r2SCAN+rVV10 gives TcCCl7 (P-1) a volume of 24 Å³/atom.
r2SCAN gives SrZr2VN5 (P63/mmc) a volume of 13 Å³/atom.
r2SCAN predicts that tetragonal Mn2SiO4 (No. 139) has a volume of 10 Å³/atom. As measured, Mn2SiO4 (Pnma) has a volume of 11.62 Å³/atom (diffraction).
r2SCAN gives monoclinic InB (No. 10) a volume of 17 Å³/atom.
r2SCAN gives Hf5Fe2Cu (Cm) a volume of 18 Å³/atom.
r2SCANh predicts that monoclinic Ca2AlVO6 (No. 9) has a volume of 10 Å³/atom.
r2SCAN predicts that CaSn2Se4F2 (R-3m) has a volume of 23 Å³/atom.
r2SCAN predicts that tetragonal Zr2Zn2Sn (No. 83) has a volume of 19 Å³/atom.
r2SCAN predicts that orthorhombic CrMn2GeC (No. 63) has a volume of 12 Å³/atom.
r2SCAN+rVV10 gives rhombohedral YCrNbO7 (No. 148) a volume of 13 Å³/atom.
r2SCAN predicts that tetragonal Mn4PdPt3 (No. 139) has a volume of 15 Å³/atom.
r2SCAN+U predicts that Rh2WO6 (P42/mnm) has a volume of 11 Å³/atom.
r2SCAN gives orthorhombic Y2ZnRuO6 (No. 19) a volume of 12 Å³/atom.
r2SCAN+rVV10 predicts that monoclinic Ni2ZrTe3 (No. 11) has a volume of 24 Å³/atom.
r2SCAN+rVV10 gives cubic MgAgGa3Sb4 (No. 215) a volume of 28 Å³/atom.
r2SCAN gives monoclinic CaMgFeTe3 (No. 8) a volume of 31 Å³/atom.
r2SCAN+rVV10 predicts that ScAlNb2Te6 (P-3m1) has a volume of 26 Å³/atom.
r2SCAN gives rhombohedral MgW2CN2 (No. 166) a volume of 10 Å³/atom.
r2SCAN+U gives monoclinic Ni2InAlO5 (No. 5) a volume of 10 Å³/atom.
r2SCANh gives beta-Al2TiO5 a volume of 10 Å³/atom.
r2SCAN predicts that orthorhombic MnHf2TaN5 (No. 36) has a volume of 13 Å³/atom.
r2SCAN gives cubic TiFeCoSn (No. 216) a volume of 14 Å³/atom.
r2SCAN+U gives monoclinic Al2Ti3O5 (No. 12) a volume of 11 Å³/atom.
r2SCAN+U predicts that SrCoO2F (Pnma) has a volume of 13 Å³/atom.
r2SCAN predicts that CaMn2Co5 (P-3m1) has a volume of 16 Å³/atom.
r2SCAN+U gives monoclinic Ba2Mn2Fe7GaO16 (No. 3) a volume of 13 Å³/atom.
r2SCAN gives tetragonal Ag2OF2 (No. 119) a volume of 14 Å³/atom.
r2SCAN predicts that triclinic CsCd4Fe5S12 (No. 1) has a volume of 24 Å³/atom.
r2SCAN predicts that tetragonal Ta2Zn4N (No. 98) has a volume of 14 Å³/atom.
r2SCAN predicts that orthorhombic Ca4Nd4Cu3Al2O16 (No. 63) has a volume of 12 Å³/atom.
r2SCAN+rVV10 gives trigonal ZnMn3Te4 (No. 164) a volume of 30 Å³/atom.
r2SCAN predicts that monoclinic TaV2C2 (No. 5) has a volume of 11 Å³/atom.